| crystal | symmetry | theory | result | lab value |
|---|---|---|---|---|
| hexagonal ordered Sn0.5Ge0.5 | P63/mmc | r²SCAN | theoretical density 6.551 g/cm3; average nearest-neighbour interatomic distance 2.895 Å; unit-cell parameter a 4.059 Å; c lattice constant 6.799 Å; minimum distance from Sn to any other atom 2.895 Å | - |
| rutile MoO2 | - | GGA-PBE | theoretical density 6.087 g/cm3; average nearest-neighbour interatomic distance 2.013 Å; unit-cell parameter a 4.671 Å; c lattice constant 3.200 Å; ⟨dNN⟩ (Mo site, 6-fold coordination) 2.041 Å | a = 4.847, c = 2.814 Å (diffraction); MoO2 (P21/c): density = 6.47 g/cm³ (given as specific gravity) |
| tetragonal HfZr2CN2 | I4/mmm | GGA-PBE | theoretical density 9.033 g/cm3; average nearest-neighbour interatomic distance 2.294 Å; unit-cell parameter a 3.260 Å; c lattice constant 13.87 Å; ⟨dNN⟩ (Zr site, 6-fold coordination) 2.308 Å | - |
| orthorhombic AlTa | Cmmm | r²SCAN | theoretical density 10.43 g/cm3; average nearest-neighbour interatomic distance 2.818 Å; c lattice constant 4.187 Å; ⟨dNN⟩ (Ta site, 14-fold coordination) 3.000 Å | - |
| NiP2 | Pnnm | GGA-PBE | theoretical density 4.791 g/cm3; average nearest-neighbour interatomic distance 2.219 Å; unit-cell parameter a 4.382 Å; unit-cell parameter b 5.483 Å; c lattice constant 3.480 Å; ⟨dNN⟩ (P site, 4-fold coordination) 2.254 Å | NiP2 (C2/c): density = 4.576 g/cm³ (x-ray) |
| trigonal WTaSSe3 | P3m1 | PBE+D3(BJ) | theoretical density 8.795 g/cm3; average nearest-neighbour interatomic distance 2.524 Å; unit-cell parameter a 3.319 Å; c lattice constant 12.54 Å; ⟨dNN⟩ (Ta site, 6-fold coordination) 2.574 Å | - |
| trigonal GeSi5C6 | P3m1 | GGA-PBE | theoretical density 3.663 g/cm3; average nearest-neighbour interatomic distance 1.902 Å; unit-cell parameter a 3.121 Å; c lattice constant 15.32 Å; ⟨dNN⟩ (Ge site, 4-fold coordination) 1.954 Å | - |
| trigonal ordered In0.5Ga0.5As | P3m1 | GGA-PBE | theoretical density 5.195 g/cm3; average nearest-neighbour interatomic distance 2.553 Å; unit-cell parameter a 4.210 Å; c lattice constant 20.89 Å; ⟨dNN⟩ (As site, 4-fold coordination) 2.591 Å | - |
| Zr2Pt2SSe7 | P3m1 | PBE+D3(BJ) | theoretical density 7.299 g/cm3; average nearest-neighbour interatomic distance 2.578 Å; unit-cell parameter a 3.714 Å; c lattice constant 22.05 Å; ⟨dNN⟩ (Zr site, 6-fold coordination) 2.657 Å | - |
| trigonal SnHfO4 | P-3m1 | GGA-PBE | theoretical density 3.336 g/cm3; average nearest-neighbour interatomic distance 1.939 Å; unit-cell parameter a 6.319 Å; c lattice constant 10.40 Å; ⟨dNN⟩ (Sn site, 4-fold coordination) 1.936 Å | - |
| orthorhombic PbNa2PBr | Cmmm | r²SCAN | theoretical density 4.206 g/cm3; average nearest-neighbour interatomic distance 2.818 Å; unit-cell parameter a 6.208 Å; unit-cell parameter b 8.692 Å; c lattice constant 5.328 Å; ⟨dNN⟩ (Na site, 8-fold coordination) 3.201 Å | - |
| hexagonal InRbSiO4 | P63 | GGA-PBE | theoretical density 3.859 g/cm3; average nearest-neighbour interatomic distance 1.903 Å; unit-cell parameter a 5.547 Å; c lattice constant 9.443 Å; ⟨dNN⟩ (In site, 4-fold coordination) 2.053 Å | - |